Simulation summary

* Ge2ON2 in Imm2: DFT (r2SCAN) mean atomic volume 14 Å³ per atom [measured: Ge2ON2 (Cmc21): volume = 13.68 Å³/atom (diffraction)]
* K3Li2VF8 in P-3m1: hybrid DFT (HSE06) largest sphere-integrated V moment magnitude 1.54 Bohr magnetons